C10H15N5O6PbS2 (P-1, No. 2) was studied in r2SCAN+rVV10, where its mean atomic volume equals 10.1 Å³/atom.

C3H3KN10O2 (P-1, No. 2) was studied in r2SCAN+rVV10, where its mean atomic volume equals 11.0 Å³/atom.

Within DFT (r2SCAN), perovskite strontium tantalum oxynitride is found to have a mean atomic volume of 12.9 Å³/atom.

Ru2ScTi (Fm-3m, No. 225) was studied in DFT (r2SCAN), where its mean atomic volume equals 15.2 Å³/atom.

CdPuRb2Se4 (P2/m, No. 10) was studied in r2SCAN+rVV10, where its mean atomic volume equals 29.8 Å³/atom.

When BaZn2As2 (Pnma) is measured, the volume is 23.19 Å³/atom (diffraction). BaZn2As2 (Fddd) was studied in r2SCAN+rVV10, where its mean atomic volume equals 23.9 Å³/atom.

Within DFT (r2SCAN), CuSc5Se4 (I4/m, No. 87) is found to have a mean atomic volume of 20.1 Å³/atom.

Within r2SCAN+rVV10, TiP2H8Br6 (P-3m1) is found to have a mean atomic volume of 18.3 Å³/atom.

Cu2Mn2O7 (C2/c, No. 15) was studied in r2SCAN+U, where its mean atomic volume equals 12.3 Å³/atom.

Within DFT (r2SCAN), AgTa3S6 (P63/mcm) is found to have a mean atomic volume of 19.8 Å³/atom.

Within DFT (r2SCAN), Y3Ni3Ga8 (C2/m) is found to have a mean atomic volume of 16.9 Å³/atom.

KSbSe3Zn (P21/m, No. 11) was studied in r2SCAN+rVV10, where its mean atomic volume equals 29.1 Å³/atom.

Within r2SCAN+rVV10, C16H15NO3S (P-1, No. 2) is found to have a mean atomic volume of 9.3 Å³/atom.

Cl8Co2HgK (P-1, No. 2) was studied in r2SCAN+U+rVV10, where its mean atomic volume equals 25.2 Å³/atom.

Within r2SCAN+U+rVV10, Br14Fe3K6 (P1, No. 1) is found to have a mean atomic volume of 32.0 Å³/atom.

Ge3HfPRh6 (P-6m2, No. 187) was studied in DFT (r2SCAN), where its mean atomic volume equals 14.7 Å³/atom.

Within DFT (r2SCAN), NaP2 (C2/m, No. 12) is found to have a mean atomic volume of 21.3 Å³/atom.

Cs2F6HoRb (P21/c, No. 14) was studied in DFT (r2SCAN), where its mean atomic volume equals 22.1 Å³/atom.

Within DFT (r2SCAN), LiSe2Tb (R-3m, No. 166) is found to have a mean atomic volume of 23.3 Å³/atom.

Within r2SCAN+rVV10, Al2GeTe (I-42d) is found to have a mean atomic volume of 26.5 Å³/atom.

Within DFT (r2SCAN), Ca3Cu2Ir2Si4 (Immm, No. 71) is found to have a mean atomic volume of 18.2 Å³/atom.

Ca2Ge4Ir3Zn (P-4m2, No. 115) was studied in DFT (r2SCAN), where its mean atomic volume equals 18.2 Å³/atom.

AuCuSi (Fmmm, No. 69) was studied in DFT (r2SCAN), where its mean atomic volume equals 15.8 Å³/atom.

Ni5Zr3 (P4/mmm, No. 123) was studied in DFT (r2SCAN), where its mean atomic volume equals 14.8 Å³/atom.

BiCu2NaO4 (P4/nmm, No. 129) was studied in r2SCAN+U, where its mean atomic volume equals 13.9 Å³/atom.

AuBi5Ca6 (Cmmm, No. 65) was studied in r2SCAN+rVV10, where its mean atomic volume equals 29.2 Å³/atom.

RbClF4 (C2/c) was studied in DFT (r2SCAN), where its mean atomic volume equals 17.7 Å³/atom.

Ca2P2S6 (P21/c, No. 14) was studied in DFT (r2SCAN), where its mean atomic volume equals 22.2 Å³/atom.

Within DFT (r2SCAN), F6LiPdZn (P42nm, No. 102) is found to have a mean atomic volume of 11.4 Å³/atom.

Within DFT (r2SCAN), Bi2LaO4Te (P4/mmm, No. 123) is found to have a mean atomic volume of 20.1 Å³/atom.

Within DFT (r2SCAN), Au4In4Mg3 (Immm, No. 71) is found to have a mean atomic volume of 20.7 Å³/atom.

Within DFT (r2SCAN), B4Cd3O12Zn3 (R3, No. 146) is found to have a mean atomic volume of 11.5 Å³/atom.